Calculated properties

SrRhIrP2 in P3221 was studied in r2SCAN, where its atomic volume equals 18.5 Å3/atom.
famatinite-type InGa3N4 was studied in HSE06, where its calculated band-gap energy equals 2.17 eV. When InGa3N4 (alloy, P63mc) is measured, the band gap is 2.55 eV (film, 105 nm, 295 K, optical transmission).
Within r2SCAN+rVV10, Mg1 Pt2 Sc1 in P4/mmm, tetragonal is found to have an elastic shear modulus of 51 GPa and a Young's modulus E of 137 GPa.
Within r2SCAN, ScCuZnAsP in P3m1 is found to have a K0 of 98 GPa.
Within r2SCAN+rVV10, Sc5 Si1 Te5 in C2/m, monoclinic is found to have a K0 of 60 GPa.
Al1 Fe1 Ir1 Ti1 in F-43m, cubic (temperature: 300, bands: hse06, carriers: electrons, doping: 19) was studied in perturbation theory (r2SCAN), where its ion-clamped dielectric constant passed to AMSET equals 28.5.
Within r2SCAN, Al1 B2 in P6/mmm, hexagonal is found to have an atomic volume of 8.4 Å3/atom.
Within r2SCAN, the (021) surface of Cs2RbTa3O6(BO3)2 in Amm2 is found to have a surface energy per unit area of 0.97 J/m2.
Within r2SCAN, the Al1 Mo2 Tc3 W1(107) surface in P4/mmm, tetragonal is found to have a surface energy per unit area of 2.91 J/m2.
Ba4 Ge2 N6 Sr1 in Cc, monoclinic was studied in r2SCAN, where its calculated minimum direct band gap equals 1.78 eV.
Within r2SCAN, tetragonal Cu2S (temperature: 300) is found to have a lattice contribution to the c-axis thermal conductivity at 300 K from Boltzmann transport theory at the r2SCAN level of 0.91 W/mK. As measured, Cu2S (phase not stated) has a thermal conductivity of 0.00418 W/(cm K), or 0.418 W/(m K) (293.2 K, electrical conductivity 370 S/cm).
Within r2SCAN+rVV10, As1 Au3 S3 in R3c, rhombohedral (temperature: 300) is found to have a lattice contribution to the c-axis thermal conductivity at 300 K from Boltzmann transport theory at the r2SCAN level of 1.01 W/mK.